Crystal  Space group  Functional  Remark  Result  measured
Gd3HfO5N  Cmc21  DFT-HSE06  -  calculated direct gap E_g^dir 3.13 eV; calculated E_g (with SOC) 3.12 eV  -
cubic Tm2O3  -  DFT-HSE06  4f levels left out  calculated direct gap E_g^dir 5.65 eV  band gap = 5.48 eV (optical spectra)
GeTeS  P21/c  DFT-HSE06  -  calculated direct gap E_g^dir 1.99 eV; calculated E_g (with SOC) 1.76 eV  -
Rb4Sn2Te7  C2, monoclinic  DFT-HSE06  -  calculated direct gap E_g^dir 1.75 eV  -
Na2SrTh2Mg4P4N2S  I4/mmm  r²SCAN+rVV10  -  calculated direct gap E_g^dir 1.83 eV  -
V3(BO3)2  R-3, rhombohedral  DFT-HSE06  -  calculated direct gap E_g^dir 3.96 eV; crystallographic density D_x 4.26 g/cm3; formation energy ΔE_cp relative to the most competing phases 11 meV/atom  -
Zn4PSeSCl  I-4  DFT-HSE06  -  calculated direct gap E_g^dir 2.67 eV; calculated E_g (with SOC) 2.62 eV; crystallographic density D_x 4.14 g/cm3; formation energy ΔE_cp relative to the most competing phases 19 meV/atom  -
CuGa2O3(OH)  Pmn21, orthorhombic  DFT-HSE06  -  calculated direct gap E_g^dir 2.96 eV  -